DFT results

rutile ZnF2 (space group P42/mnm), +1% biaxial strain in the (001) plane by PET-OMAD-S (machine-learned potential) -> average volume per atom 11.8 Å3/atom [measured: unstrained ZnF2 (P42/mnm): volume 11.55 Å³/atom (diffraction)]
B2 ScZn (space group Pm-3m) by GGA-PBEsol -> average volume per atom 18.0 Å3/atom [measured: volume 18.80 Å³/atom (diffraction)]
TiP-type ZrAs, biaxially strained by +3.6% in the (0001) plane by GGA-PBEsol -> density of states within about 0.2 eV of the Fermi energy 0.355 states/eV per atom, strain energy E_s 27.74 meV per atom, avg. in-plane stress (+ = tension) 6.017 GPa
VZr2CN2 (space group P3m1) by r²SCAN -> average volume per atom 11.2 Å3/atom
Ti2CuGa (space group P4/mmm), on the lattice of Ti2CuAl by GGA-PBEsol -> density of states within about 0.2 eV of the Fermi energy 0.913 states/eV per atom, intraband plasma frequency ω_p (isotropic average) 4.104 eV, ħω_p,ab 4.403 eV, bare c-axis plasma frequency ω_p,c 3.429 eV, directionally averaged resistivity–mean free path product 10.37 10⁻¹⁶ Ω m², product of resistivity and electron mean free path in the ab plane 8.597 10⁻¹⁶ Ω m²
Ga2InN3 (space group P3m1) by TPSS (remark: doubtful: the gap is so narrow that the bands may be inverted) -> harmonic mean of the directional hole effective masses 0.141 mₑ
vacancy-ordered double perovskite Cs₂TiCl₆ by GGA-PBEsol (remark: without LO-TO splitting) -> highest-frequency Γ mode without LO–TO splitting 326 cm^-1
Li (space group Fm-3m, cubic) by DFT-LDA -> incompressibility 15 GPa [measured: Li (bcc, Im-3m): bulk modulus 11.6 GPa (298 K)]